We ran MS2 on ordered Ga2CS0.5Se0.5 (I-4, #82) and found that its cell volume per atom is 16.8 Å³ per atom.
When Ag3In (I4/mmm, #139) (+0.8% uniaxial strain along [001]) is calculated with PET-OMAD-S (machine-learned potential), the cell volume per atom is 17.8 Å³ per atom. When unstrained Ag3In (Pm-3m) is measured, the volume is 17.79 Å³/atom (diffraction).
We ran PET-OMAD-S (machine-learned potential) on Lu2Ni2O7 (Fd-3m) and found that its cell volume per atom is 10.2 Å³ per atom.
When Pd2CoNiSb8 (P-1) is calculated with SevenNet-0 (machine-learned potential), the cell volume per atom is 22.2 Å³ per atom.
When Cs4CdSc2Cl12 (R-3m, #166) is calculated with r2SCAN, the cell volume per atom is 29.9 Å³ per atom.
When ordered Sn0.5Ge0.5Se (Fd-3m, #227) is calculated with OFR2, the cell volume per atom is 23.9 Å³ per atom.
We ran HSE06 on BaSi2 (P4332) (at 4.5 GPa) and found that its cell volume per atom is 23.6 Å³ per atom. Experiment gives BaSi2 (P-3m1) at ambient pressure a volume of 25.20 Å³/atom (diffraction).
We ran r2SCAN on Ge7S6Se (R-3) and found that its cell volume per atom is 20.7 Å³ per atom.
We ran HSE06 on Zn4S2SeTe (Ama2) and found that its cell volume per atom is 22.9 Å³ per atom.
We ran r2SCAN+D3(BJ) on scandium(III) sulfide (Fddd, #70) (at 1 GPa) and found that its cell volume per atom is 20.6 Å³ per atom.
We ran r2SCAN on SrLaVO4 (I4mm) and found that its cell volume per atom is 13.4 Å³ per atom.
We ran r2SCAN+D3(BJ) on GeP2O6F2 (P-3, #147) and found that its cell volume per atom is 11.8 Å³ per atom.
We ran PBEsol on Mo2As3 (C2/m) (-1% uniaxial strain along [001]) and found that its cell volume per atom is 16.8 Å³ per atom.
When Ga2Al5P7 (R3m, #160) (+2% uniaxial strain along [11-20]) is calculated with HSE06, the cell volume per atom is 20.6 Å³ per atom.
When cadmium oxide (Fm-3m, #225) is calculated with PET-OMat-S (machine-learned potential), the cell volume per atom is 13.7 Å³ per atom. Experiment gives it a volume of 12.95 Å³/atom (diffraction).
We ran r2SCAN+rVV10 on C10H6B2F4N4 (C2/m, #12) and found that its cell volume per atom is 10.1 Å³ per atom. When it is measured, the volume is 11.02 Å³/atom (295 K, diffraction).
When CoPtNiSi3 (Pmm2, #25) (-3.6% uniaxial strain along [100]) is calculated with PET-OMat-S (machine-learned potential) (remark: doubtful: it relaxed to a cell whose proportions differ from the given one's by over 8%), the cell volume per atom is 13.7 Å³ per atom.
We ran r2SCAN on V4Pd3Pt (Fmm2) and found that its cell volume per atom is 14.0 Å³ per atom.
We ran PBEsol on ordered Mg0.4Cd0.4Zn0.2S (P1, #1) and found that its cell volume per atom is 22.7 Å³ per atom.
We ran PBEsol on MnRhCoSi (F-43m, #216) (-1% biaxial strain in the (001) plane) and found that its cell volume per atom is 11.9 Å³ per atom.
When Pd2Co13 (P-1) is calculated with PET-OMat-S (machine-learned potential), the cell volume per atom is 11.5 Å³ per atom.
We ran OFR2 on Ba2Ag2O2Se (Immm, #71) and found that its cell volume per atom is 21.1 Å³ per atom.
We ran EAM (force field) on Co5Ni2 (C2/m, #12) and found that its cell volume per atom is 11.1 Å³ per atom.
We ran PBEsol on Eu2H3Cl (P-3m1, #164) (+0.8% biaxial strain in the (0001) plane) and found that its cell volume per atom is 14.8 Å³ per atom.